First-principles data

[r2SCANh] matlockite-type barium fluorochloride: theoretical band gap = 6.72 eV
[HSE06] Nb₂O₁₅Pb₂Se₄ [C2/c]: theoretical band gap = 4.03 eV [experimental value: Nb2O15Pb2Se4 (monoclinic): band gap = 3.15 eV]
[HISS] LiGaSe2 [Pna21], on the r2SCAN structure: theoretical band gap = 3.62 eV [experimental value: band gap = 3.34 eV (single crystal, 298 K)]
[HSE06] O₅S₂Sm₂Ti₂ [I4/mmm] (remark: 4f levels left out): theoretical band gap = 1.99 eV [experimental value: band gap = 2.0 eV]
[B3LYP] CsMnBr3 [P63/mmc]: theoretical band gap = 4.93 eV
[r2SCAN0] CaFeO₆Si₂ hedenbergite: theoretical band gap = 4.61 eV
[DD-r2SCANH with spin-orbit coupling] Mo₄O₁₅Y₂ [P2₁/c], geometry optimized with r2SCAN: theoretical band gap = 6.21 eV [experimental value: optical gap = 3.5 eV (roughly, from a Tauc plot for an indirect gap, at an unstated temperature, by diffuse reflectance, on a powder)]
[LAK] cesium tetrachloromercurate [Pnma]: theoretical band gap = 3.35 eV
[DD-r2SCANH with spin-orbit coupling] cesium metavanadate [Pbcm], geometry optimized with r2SCAN: theoretical band gap = 6.44 eV [experimental value: optical gap = 3.4 eV (approximate absorption edge)]
[HSE06] AsK₃S₁₁Ta₂ [Cc]: theoretical band gap = 2.83 eV [experimental value: optical gap = 2.21 eV (powder, electronic absorption spectroscopy)]
[HLE17] spinel cadmium chromium selenide, geometry optimized with r2SCAN: theoretical band gap = 0.36 eV [experimental value: band gap = 1.3 eV (300 K)]
[BLYP] cesium silver antimony chloride double perovskite: theoretical band gap = 1.52 eV
[r2SCAN+D3] monoclinic zinc tungstate: theoretical band gap = 3.29 eV
[HSE06, changed by as much as spin-orbit coupling changes the semilocal one] rock-salt BaO [Fm-3m], on the r2SCAN structure: theoretical band gap = 3.29 eV [experimental value: band gap = 4.2 eV (single crystal)]
[r2SCANh] langasite-type STGS: theoretical band gap = 5.65 eV
[optB86b-vdW] tungsten ditelluride [Pmn2₁]: theoretical band gap = 0.00 eV [experimental value: WTe2 (6-layer polytype, Pmn21): band gap = 0.03 eV (film, doped, 2 layers, 10 K, ARPES)]
[r2SCAN+rVV10's gap plus its shift to 300 K, by r2SCAN's harmonic phonons, and in part a learned potential's expansion of a structure that it relaxed and DFT didn't] CsCl-type cesium bromide [Pm3̄m], at the r2SCAN+rVV10 geometry: theoretical band gap = 4.59 eV [experimental value: band gap = 7.3 eV]
[HSE06 with spin-orbit coupling] Ba₂HgS₅ [Pnma], at the r2SCAN+rVV10 geometry: theoretical band gap = 2.66 eV
[G0W0 from HSE06] La₃LuSe₆ [Pnnm], at the r2SCAN+rVV10 geometry: theoretical band gap = 1.40 eV [experimental value: band gap = 1.26 eV (powder, diffuse reflectance)]
[HSE06] hexagonal cerium(III) oxide, at the r2SCAN+U geometry: theoretical band gap = 2.95 eV [experimental value: band gap = 2.4 eV (optical measurement)]
[B3LYP] cesium bismuth telluride [C2/m] (remark: it relaxed far from the starting structure): theoretical band gap = 1.24 eV [experimental value: band gap = 0.1 eV (powder, 295 K, infrared diffuse reflectance)]
[DD-RSH-CAM with spin-orbit coupling] zinc-blende beryllium selenide, geometry optimized with r2SCAN: theoretical band gap = 3.81 eV [experimental value: band gap = 4.0 eV]
[an optimally tuned hybrid with spin-orbit coupling] ClInS₄Sb₂ [C2/m], at the r2SCAN+rVV10 geometry: theoretical band gap = 2.16 eV [experimental value: band gap = 1.8 eV (UV-vis diffuse reflectance)]
[r2SCANh] neodymium nitride [Fm3̄m], geometry optimized with r2SCAN (remark: 4f levels left out): theoretical band gap = 0.62 eV